DFT results

Sr4MnCuO6 [C2/m]; DFT-r2SCAN; ρ_calc: 5.339 g/cm^3; average distance from each atom to its closest neighbor: 2.113 Å; unit-cell edge length a: 5.299 Å; lattice constant b: 12.61 Å; c-axis lattice parameter: 5.298 Å; conventional unit-cell parameter β: 96.98 deg
MgZn5 [P-6m2]; r2SCAN+rVV10; average volume per atom: 15 Å³ per atom
MgTiPdIn [P4mm], same cell size and shape as MgTiCuIn; DFT-PBEsol; ab-plane electron-phonon resistivity at 300 K: 48.83 micro-ohm cm; ρph(300 K) along c: 36.83 micro-ohm cm; electron-phonon coupling constant λ: 0.799; electron MFP at 300 K: 4.094 nm
Ca4Si2Se7S [Pm], +0.8% (100) biaxial strain; DFT-PBEsol; static dielectric constant κ: 13
Ba3Hf2SnO9 [P-3m1]; DFT-r2SCAN; formation energy from the elements: -3.3 eV atom⁻¹
Ba2Ag5BiSe5S [Cm]; DFT-r2SCAN; mh* (harmonic average over directions): 0.884 m_0; maximum zone-centre phonon frequency ω_max of the modelled cell: 230.2 cm⁻¹; Ba2Ag5BiS6–Ba2Ag5BiSe6 mixing energy (C2/m endmembers as reference): 3.271 meV per atom
Al2PAs [Pmc21], +1.5% uniaxial strain along [100], other dimensions held; GFN1-xTB (tight binding); elastic strain energy: 1.711 meV per atom; uniaxial stress (+ tensile, − compressive): 1.682 GPa
vanadium phosphide [Pnma]; DFT-PBEsol; average volume per atom: 13 Å³ per atom [measured: VP (P63/mmc): volume = 13.62 Å³/atom (diffraction)]
TiIr [Cmmm]; r2SCAN+rVV10; average volume per atom: 15 Å³ per atom [measured: TiIr (P4/mmm): volume = 15.21 Å³/atom (diffraction)]
Cd4Zn2Se2Te3S [P1]; DFT-r2SCAN; average electron effective mass: 0.11 m_0
Mo2PtNi [Pmmm]; DFT-PBEsol; average volume per atom: 14 Å³ per atom
Zn5Hg2S6Se [Imm2]; Stillinger-Weber (force field); average volume per atom: 22 Å³ per atom